First-principles data

- VFeSb (P63/mmc), +3% uniaxial strain along [1-100]: HISS near-Fermi-level density of states (DOS, window half-width ≈ 0.2 eV) 0.370 states/eV per atom
- Ga₂CuAgTe₃S (Cm, monoclinic): DFT (PBEsol) V/N 25.8 Å³/atom
- B19 PtTi (Pmma, orthorhombic), +2.25% shear strain between [100] and [010]: hybrid DFT (HSE06) near-Fermi-level density of states (DOS, window half-width ≈ 0.2 eV) 0.661 states/eV per atom, mean Fermi velocity ⟨v_F⟩ 4.403 10⁵ m/s, strain energy 1.813 meV atom⁻¹, shearing stress (τ) 1.679 GPa
- Ag₂MgSiSe₄ (I-42m, tetragonal), +3% uniaxial strain along [001]: r2SCAN+SOC strain energy 2.336 meV atom⁻¹, stress along the uniaxial loading direction (positive for tension) 1.028 GPa
- ordered Ca₂MgS₀.₅Se₂.₅ (C2/m, monoclinic): DFT (LDA) heat of formation -1.84 eV per atom
- AlSc₂N₃ (Immm, orthorhombic), -0.5% uniaxial strain along [001]: DFT (r2SCAN) calculated VBM–CBM gap 0.89 eV
- RhNbGe (F-43m, cubic), +0.5% uniaxial strain along [110]: MS0 V/N 17.3 Å³/atom
- r-BN (R3m), at 1.5 GPa: r2SCAN+rVV10 ΔV/V -3.271 %
- BaHfP2O8 (P-3m1): HISS calculated direct band gap 7.339 eV
- AuCs₃Cl₂ (I4/mmm, tetragonal): rev-vdW-DF2 Debye temperature derived from elastic moduli 114.4 K
- lanthanum nitride (P6₃/mmc, hexagonal): optB88-vdW V/N 21.5 Å³/atom; vs experiment: LaN (Fm-3m): volume 18.62 Å³/atom (diffraction)
- ordered Sr₀.₅Ca₀.₅O (P4/nmm, tetragonal), 4 + 4 superlattice: HSE06+BSE refractive index at 589 nm including excitonic effects 2.034
- ordered Mg₀.₅Cd₀.₅O (R3m, rhombohedral), +2.4% biaxial strain in the (0001) plane: DFT (PBEsol) (remark: without LO-TO splitting) ω_max(Γ) 533 1/cm
- CuPtZr₆ (Pm-3, cubic): MACE-MPA-0 (machine-learned potential) heat of formation -0.27 eV per atom
- LaKO₂ (P6₃/mmc, hexagonal): DFT (PBEsol) (remark: without LO-TO splitting) ω_max(Γ) 433 1/cm
- V₂TaN₃ (P31m, trigonal): vdW-DF2 near-Fermi-level density of states (DOS, window half-width ≈ 0.4 eV) 0.682 states/eV per atom